Formula  Symmetry  System  Functional  Remark  Mean atomic volume [Å3/atom]  experiment
HfMoTiN₃  Imm2  -  PET-OMat-S (machine-learned potential)  -  10.6  -
AuAgSn₂  P3m1  -  PET-OMat-S (machine-learned potential)  -  24.0  -
NaP₂BiSe₆  P2₁  +0.5% biaxial strain in the (001) plane  PBE  -  27.0  -
wurtzite-derived zinc silicon nitride  -  +1% biaxial strain in the (001) plane  PBE+D3(BJ)+U  -  10.1  -
rutile-type tantalum dioxide  -  -0.5% biaxial strain in the (001) plane  PBE  -  11.9  unstrained TaO2 (I41/a): volume = 11.31 Å³/atom (diffraction)
cubic barium titanate  -  -  r2SCAN  -  12.9  volume = 12.86 Å³/atom (diffraction)
monoclinic AlGaO₃  -  -  MACE-MPA-0 (machine-learned potential)  -  9.7  -
bismite (bismuth oxide)  -  -1.5% biaxial strain in the (010) plane  CHGNet 0.3.0+D3(BJ) (machine-learned potential)  doubtful: it relaxed to a cell whose proportions differ from the given one's by over 8%  15.9  unstrained Bi2O3 (P21/c): volume = 16.51 Å³/atom (diffraction)